{"formula": "Mo15Ru", "sg": "Pm-3m", "xc": "PBEsol", "density of states within about 0.4 eV of the Fermi level [states/eV per atom]": 0.798}
{"formula": "C10H4Cl4N2O2", "sg": "C2/c", "case": "at a pressure of 1.5 GPa", "xc": "r2SCAN+D3(BJ)", "volume [Å³/atom]": 12, "measured": "C10H4Cl4N2O2 (C2/c) at ambient pressure: volume = 13.57 Å³/atom (173 K, diffraction)"}
{"formula": "CoIn3", "sg": "P42/mnm", "case": "+1.6% biaxial strain in the (100) plane", "xc": "PBEsol", "density of states within about 0.4 eV of the Fermi level [states/eV per atom]": 0.458, "energy relative to the unstrained cell [meV/atom]": 4.823, "mean in-plane stress, positive in tension [GPa]": 2.297}
{"formula": "Ti5Ta", "sg": "P-62m", "case": "+2.4% uniaxial strain along [0001]", "xc": "r2SCAN+SOC", "volume [Å³/atom]": 18}
{"formula": "Cd3SbBr3", "sg": "Pm-3m", "case": "(111)-plane biaxial strain: -3.6%", "xc": "SCAN", "calculated band gap [eV]": 0.0}
{"formula": "Ru4RhNi", "sg": "P3m1", "xc": "LDA", "density of states within about 0.2 eV of the Fermi level [states/eV per atom]": 1.045}
{"formula": "Ba3Hf2O7", "sg": "I4/mmm", "xc": "SevenNet-l3i5 (machine-learned potential)", "volume [Å³/atom]": 16}
{"formula": "MnFe2CoNi", "sg": "Fmm2", "xc": "r2SCAN", "density of states within about 0.2 eV of the Fermi level [states/eV per atom]": 0.981, "spin polarisation near the Fermi level [%]": 6.53, "largest spin moment on one atom [μB]": 2.599}